DFT results

Crystal & Symmetry & System & Functional & Ionization potential [eV] & measured \\
\hline
beta-silicon nitride(0001) slab & - & slab thickness = 7.3 Å & DFT (LDA) & 6.1 & - \\
3R-molybdenum disulphide & - & 2D sheet, 1-layer-thick film & r2SCAN+D3(BJ)-ATM & 6.1 & MoS2 (2H monolayer, P63/mmc): ionisation energy 6.02 eV (monolayer, UPS) \\
delafossite AgAlO2 & R-3m & (11-20) surface, 5.8 Å film & DFT-PBEsol & 5.3 & - \\
orthorhombic SnGeO$_{4}$(010) slab & Pmn2$_{1}$ & slab thickness = 9.3 Å & DFT (LDA) & 8.3 & - \\
rhombohedral GeSi$_{3}$(11$\bar{2}$0) slab & R3m & film thickness: 7.8 Å, termination: H & DFT-PBE & 4.7 & - \\
orthorhombic Ga$_{5}$P$_{2}$As$_{3}$(100) slab & Imm2 & slab thickness = 5.9 Å & DFT-PBEsol & 5.1 & - \\
tetragonal SnPbSeTe(100) slab & P4/nmm & slab thickness = 4.4 Å & DFT (LDA) & 4.8 & - \\
ScSb$_{3}$Te$_{6}$ & - & 2D sheet & HSEsol & 5.6 & - \\